CaInAlTe4 [P4/nbm] by HSE06 => calculated direct band gap 1.55 eV
threefold-coordinated oxygen vacancy adjacent to Ti in polar HfO2 at Δμ(O) = −4 eV by VASP (HSE06 single points, Freysoldt) (remark: Fermi level 2 eV below the conduction edge) => energy cost of forming the defect 2.09 eV
LaCuSe2 [P21/c] by HSE06 => calculated direct band gap 1.74 eV
LiF by r2SCAN => formation energy -3.18 eV per atom [expt.: formation enthalpy = -146 kcal/mol (rock salt)]
rock-salt AgO(111) by r2SCAN => surface formation energy 0.35 J m-2
Rb2CaH4 [I4/mmm] by r2SCAN => volume per atom 21.2 A^3/atom [expt.: volume = 21.57 Å³/atom (diffraction)]
Cs2Pt5GaP2 [P4/mmm] by r²SCAN+rVV10 => volume per atom 25.1 A^3/atom
GeSe [P63mc] by HSE06 => calculated E_g 1.78 eV [expt.: GeSe (Pnma): band gap = 1.0 eV (single crystal, optical absorption)]
RaBaO2 [Pmmn] by HSE06 => calculated E_g 3.15 eV
Ru2GaGe [P4/mmm], (100) surface by RPBE => E_ads(H) from RPBE -0.26 eV, E_ads of CH3 (RPBE) 0.92 eV, energy of adsorption of H minus that of CH3 using the Hammer–Hansen–Nørskov revised PBE (RPBE) functional -1.18 eV
TlOBr [Pmmn], (001) surface by r²SCAN+rVV10 => electron affinity E_ea calculated with a semilocal XC functional 6.26 eV, VBM depth below vacuum (semi-local functional) 7.36 eV
Li7AlTa2O10 [P-1] by r2SCAN => volume per atom 9.0 A^3/atom
Si: the Si(001) surface with 1 B, 1 Cl and 3 H added, and 1 Si removed, structure c5c66f by our DFT code (PBEsol) => total energy change from the initial state -3.10 eV
SrCd2Br6 [Pbcn] by rev-vdW-DF2 => formation energy -1.27 eV per atom
Pt3Sn on Ru/Pt(111) at a temperature of 100 °C by our DFT code (PBE) => d-band center ε_d -2.78 eV, minimum energy change for swapping with a second-layer atom 0.54 eV, ΔE_ads(CO) -1.18 eV, ν(C–O) of atop CO 2055 cm-1, CO* coverage 0.25 ML
Hf2Pb(001) [P4/nmm] by r²SCAN+rVV10 => surface formation energy 0.25 J m-2
Nb5Sb4 [I4/m] by r2SCAN => total magnetic moment per atom 0.00 μB per atom
ThNCl [P4/nmm] by r²SCAN+rVV10 => formation energy -2.51 eV per atom
BaPtP [P2_13] by r2SCAN => volume per atom 23.6 A^3/atom
LiZrGa2(100) [P4/mmm] by r²SCAN+rVV10 => surface formation energy 1.47 J m-2
CaRh2Sb [Fm-3m] by r2SCAN => ρ 8.67 g/cm3, atomisation energy per atom 4.41 eV per atom, electronic density of states at the Fermi level N(E_F) 0.42 per eV per atom
LiCuSe [P4/nmm] by r2SCAN => total magnetic moment per atom 0.00 μB per atom
EuPdCd [Pnma], interstitial H by r2SCAN => binding energy E_b of one inserted H atom 0.20 eV, relaxation volume of one H interstitial 3.6 Å³, difference in total cell magnetic moment (with minus without one interstitial H atom) 0.07 Bohr magnetons
ThFeH6 [R-3m] by r2SCAN => formation energy -0.42 eV per atom